DFT results

According to MACE-MPA-0 (machine-learned potential), Cs2RhCl4IBr (No. 107) (remark: doubtful: it relaxed to a cell whose proportions differ from the given one's by over 8%) has a bulk modulus of 9 GPa. At the MACE-MPA-0 (machine-learned potential) level, CuPtCo2O4 (No. 13) shows a volume of 10.6 Å³ per atom. According to Stillinger-Weber (force field), Cd2Hg4S3Se3 (No. 8) has a shear modulus (Hill average) of 25.64 GPa, a Young's modulus (Hill average) of 67.14 GPa, a Poisson's ratio (Hill average) of 0.309, a longitudinal speed of sound in a polycrystal of 3.612 km/s, a transverse speed of sound in a polycrystal of 1.899 km/s and an elastic Debye temperature of 212.1 K. According to PET-OMat-S (machine-learned potential), Sn3Ge2SiN8 (No. 160) has a volume of 11.6 Å³ per atom. At the PET-OMat-S+D3(BJ) (machine-learned potential) level, In7GaP5As3 (No. 156) shows a volume of 26.0 Å³ per atom. According to DFT-r2SCAN, CuAgSbO3 (Pc) (at 10 GPa) (remark: doubtful) has a hole mass (harmonic mean over directions) of 2.491 m_e. At the rev-vdW-DF2 level, HgPbS (No. 156) shows a volume of 28.5 Å³ per atom. According to DFT (LDA), C11H17NSe3 (P1) has an electron effective mass of 4.00 electron masses. At the DFT-PBEsol level, CdPb4Te5 (I4/mmm) (remark: doubtful: the gap is so narrow that the bands may be inverted) shows an electron effective mass of 0.14 electron masses. At the DFT-PBEsol level, magnesium titanate (MgTiO3) (No. 99) shows a volume of 12.2 Å³ per atom. Experiment gives MgTiO3 (R-3) a volume of 10.25 Å³/atom (diffraction). At the DFT-PBEsol level, Hf5ZrZn2O2 (No. 38) (external pressure of 16 GPa) shows a volume of 14.7 Å³ per atom. According to DFT-PBEsol, CuZn2AlTe4 (No. 39) has an energy relative to the I-42m order of 9.618 meV/atom. At the DFT-r2SCAN level, HfW2TaC4 (C2/m) shows a density of 14.61 g/cm³, a mean distance to the nearest neighbour of 2.201 Å, a lattice constant a of 10.41 Å, a lattice constant b of 3.144 Å, a lattice constant c of 5.468 Å and a β of the conventional cell of 100.0 °. At the DFT-r2SCAN level, Lu6O3N2 (No. 12) shows a density of states within about 0.4 eV of the Fermi level of 0.328 states/eV per atom. According to DFT-PBEsol, Mn5Si2Al (I4/mmm) has a density of 6.714 g/cm³, a mean distance to the nearest neighbour of 2.404 Å, a lattice constant a of 4.003 Å, a lattice constant c of 11.05 Å and a mean distance from the Si site to its 12 nearest neighbours of 2.527 Å. At the DFT-r2SCAN level, In6AlGaAs8 (No. 38) (with the lattice vectors of In6AlGaSb8) shows a mean distance to the nearest neighbour of 2.731 Å and a mean distance from the As site to its 4 nearest neighbours of 2.797 Å. According to DFT-PBEsol, V2Ir5Mn (Amm2) has a volume of 13.3 Å³ per atom. At the PBEsol+SOC level, CsUAuSe3 (No. 63) shows a magnetic moment of 0.28 μB per atom. According to HSE06+D3(BJ), C3Cl3N3 (No. 15) has an electron effective mass of 2.19 electron masses. At the DFT-HSE06 level, Rh5PtAl6 (No. 65) shows a computed band gap of 0.00 eV. At the DFT-r2SCAN level, NbTaSi3C5 (No. 156) shows a density of states within about 0.2 eV of the Fermi level of 0.360 states/eV per atom. At the DFT-r2SCAN level, LaZrAs2 (No. 166) shows a density of 6.483 g/cm³, a mean distance to the nearest neighbour of 2.844 Å, a lattice constant a of 4.067 Å, a lattice constant c of 20.38 Å and a mean distance from the As site to its 3 nearest neighbours of 2.785 Å. At the DFT-r2SCAN level, CdSbP (No. 5) shows a computed band gap of 0.49 eV. According to DFT-PBEsol, TiCo2 (No. 141) has a volume of 11.5 Å³ per atom. Experimentally, TiCo2 (Fd-3m) has a volume of 12.55 Å³/atom (diffraction). According to DFT-r2SCAN, FeBi2O6 (Pnnm) has a reflectance at 589 nm of 23.28 %, a refractive index at 589 nm of 2.328, an extinction coefficient at 589 nm of 1.031, a refractive index at 193 nm of 1.803 and an extinction coefficient at 193 nm of 1.197. At the MACE-MPA-0+D3(BJ) (machine-learned potential) level, lutetium tantalate (LuTaO4) (No. 141) shows an elastic constant C11 of 251.3 GPa, an elastic constant C12 of 105.4 GPa, an elastic constant C13 of 91.44 GPa, an elastic constant C33 of 264.5 GPa and an elastic constant C44 of -50.33 GPa. According to AM05, RuIr4Ni5 (No. 156) has a magnetic moment of 0.21 μB per atom. According to HSE12s, B2 CoFe (No. 221) has a computed band gap of 0.00 eV. In experiments on CoFe (phase not stated), the band gap is 0 eV (metallic, no gap). According to DFT-HSE06, Rb2PdHg2Cl8 (No. 12) has a lattice constant a of 11.66 Å, a lattice constant b of 7.028 Å, a lattice constant c of 10.22 Å, a density of 4.033 g/cm³, a mean distance to the nearest neighbour of 2.486 Å and a β of the conventional cell of 108.9 °. When it is measured, a = 11.462 Å (on the paper's own axes). According to HSEsol, LaSc3Se6 (No. 44) has a computed smallest direct gap of 1.404 eV. According to EV93, RbFeF6 (No. 166) (two-up, one-down spin sequence) has a largest spin moment on one atom of 2.382 μB. According to MACE-MPA-0 (machine-learned potential), CoPtNi2Si4 (I4mm) has a volume of 12.4 Å³ per atom.